First-principles data

PET-OMAD-S (machine-learned potential) run on LiCuGa2Se4 (I-42m), -0.5% [100] uniaxial strain finished: mean atomic volume = 22.0 A^3/atom
PET-OMAD-S (machine-learned potential) run on CaZn2O3 (P31m) finished: B0 = 114 GPa
PET-MAD-S 1.6 (machine-learned potential) run on ZnInAlTe4 (I-4) finished: mean atomic volume = 32.8 A^3/atom
r2SCAN meta-GGA run on SrPbSn2O6 (R3) finished: static dielectric constant = 13.5
r2SCAN meta-GGA run on Al2B4N5As (R3) finished: a-axis length = 4.991 Å, cell parameter along the c axis = 15.15 Å, mass per unit volume = 3.692 g/cm³, ⟨dNN⟩ = 1.641 Å
r2SCAN+D4 run on Ba4O3F2 (C2/m) (remark: doubtful) finished: hole effective mass mh* harmonically averaged over directions = 3.436 m_0
AM05 run on Cd2AlBiO6 (R3) finished: me* = 0.16 m_0
HISS run on Al2In2BiAsSb2 (Fmm2) finished: calculated bandgap = 1.13 eV
DFT (PBEsol) run on CaRhAl4Si2 (P4/mmm), cell parameters taken from SrRhAl4Si2 finished: density of states N(E) averaged over approximately EF ± 0.2 eV = 0.225 states/eV per atom
r2SCAN+SOC run on VPt2 (Cmcm) finished: ΔHf = -0.53 eV/atom; vs measured: VPt2 (Immm): formation enthalpy -111.6 kJ/mol (direct synthesis calorimetry at 1473 K)
r2SCAN meta-GGA run on AlSb3Nb4O16 (P1) finished: lowest optical phonon frequency at Γ (imaginary shown as negative) = 55.38 cm⁻¹, average high-frequency dielectric constant = 4.820, orientationally averaged refractive index in the long-wavelength limit = 2.195
DFT (PBEsol) run on In5NP4 (I-4) finished: Debye characteristic temperature from elastic data = 302.5 K
r2SCAN+D3(BJ) run on Sc5Nb2O12 (C2/m) finished: mean atomic volume = 11.5 A^3/atom
DFT (PBEsol) run on K4ZnBiSb (R3m) finished: me* = 0.20 m_0
DFT (PBEsol) run on Ba2La4SO7 (R3m) finished: ΔHf = -3.05 eV/atom
rev-vdW-DF2 run on Rb3TaSe2Po2 (Fmm2) finished: mean atomic volume = 40.4 A^3/atom
DFT (PBEsol) run on ZrCdNAs (R-3m), cell parameters taken from ThCdNAs finished: density of states N(E) averaged over approximately EF ± 0.2 eV = 0.157 states/eV per atom
DFT (PBEsol) run on Zn4S3Te (R3m), -1.5% [0001] uniaxial strain finished: lowest optical phonon frequency at Γ (imaginary shown as negative) = 38.42 cm⁻¹
TM run on LaSbO4 (C2/c) finished: ΔHf = -2.51 eV/atom
optPBE-vdW run on GaP3 (R-3m) finished: mean atomic volume = 18.7 A^3/atom
r2SCAN meta-GGA run on MgHg3S3Te (Pmn2_1) finished: lowest optical phonon frequency at Γ (imaginary shown as negative) = 18.37 cm⁻¹
r2SCAN meta-GGA run on Ba3SnS4 (Pmm2) finished: mean atomic volume = 31.4 A^3/atom
DFT (PBEsol) run on CoAl5 (I4/mcm) finished: density of states N(E) averaged over approximately EF ± 0.4 eV = 0.342 states/eV per atom, G_VRH = 51.82 GPa, VRH-averaged elastic modulus E = 134.0 GPa, second-order elastic constant C11 = 179.8 GPa, second-order elastic constant C12 = 53.12 GPa, second-order elastic constant C13 = 71.60 GPa
DFT (PBEsol) run on Cu2Ti4SbP5 (Fmm2) finished: B0 = 140 GPa
HSE06 hybrid DFT run on PtPdSe4 (P2_1/c) finished: calculated direct band gap = 1.520 eV
DFT-LDA run on GaAlPAs (R3m), uniaxial [0001] strain of -3%, laterally clamped finished: calculated bandgap = 1.03 eV
SCAN+rVV10 run on BaGe2Si2 (P-3m1) (remark: doubtful: it includes the strain energy of another functional's geometry) finished: ΔHf = -0.16 eV/atom
r2SCAN meta-GGA run on c-BAs, +2% biaxial strain parallel to (110) finished: mean atomic volume = 14.2 A^3/atom; vs measured: unstrained BAs (F-43m): volume 13.63 Å³/atom (diffraction)
DFT (PBEsol) run on NbTiB4 (P6/mmm), cell parameters taken from ZrTiB4 finished: phonon-limited basal-plane resistivity at room temperature = 6.918 uOhm cm, phonon-induced electrical resistivity in the c direction at room temperature = 7.784 uOhm cm, λe-ph = 0.324, electronic mean free path at room temperature = 13.30 nm
DFT (PBEsol) run on Ti2ZnNi3Al2 (P-4m2) finished: lowest optical phonon frequency at Γ (imaginary shown as negative) = 69.34 cm⁻¹, phonon-limited basal-plane resistivity at room temperature = 53.72 uOhm cm, phonon-induced electrical resistivity in the c direction at room temperature = 53.50 uOhm cm, λe-ph = 0.572, electronic mean free path at room temperature = 2.746 nm
PET-MAD-S 1.6+D3(BJ) (machine-learned potential) run on Ba2ZnAsP (Ima2) finished: G_VRH = 14.94 GPa, VRH-averaged elastic modulus E = 40.43 GPa, maximum phonon frequency at Γ (simulation cell) = 259.9 cm⁻¹, Ba2ZnAs2–Ba2ZnP2 mixing energy (Ibam endmembers as reference) = 2.500 meV atom⁻¹, Poisson's ratio (Hill) = 0.353, polycrystalline longitudinal sound velocity = 3.576 km s⁻¹
HSEsol run on PbAs2Te4 (R-3m), cell parameters taken from GeAs2Te4 finished: calculated bandgap = 0.49 eV